Computed values

Crystal & Symmetry & observed & Functional & Result \\
\hline
diboron trisulfide (B2S3) & C2/m, monoclinic & B2S3 (phase not stated): formation enthalpy = -240.6 kJ/mol (298 K) & optB86b-vdW & E_form -0.4 eV/atom \\
vanadia (V2O5) & Pnma, orthorhombic & V2O5 (Pmmn): smallest direct gap = 2.3 eV (powder, diffuse reflectance), density = 3.4 g/cm³ (given as relative density) & HSE06+D3 & computed direct gap Eg^dir 3.32 eV; density ρ 3.61 g/cm3; energy above the lowest-energy combination of other phases 38 meV per atom \\
molybdenum dinitride (MoN2) & P-6m2, hexagonal & - & r2SCAN & density ρ 7.26 g/cm3; cohesive energy (E_coh) 5.47 eV/atom \\
Ca13Pb2Ti15Tc2O48 & P1, triclinic & - & r2SCAN & E_form -3.2 eV/atom \\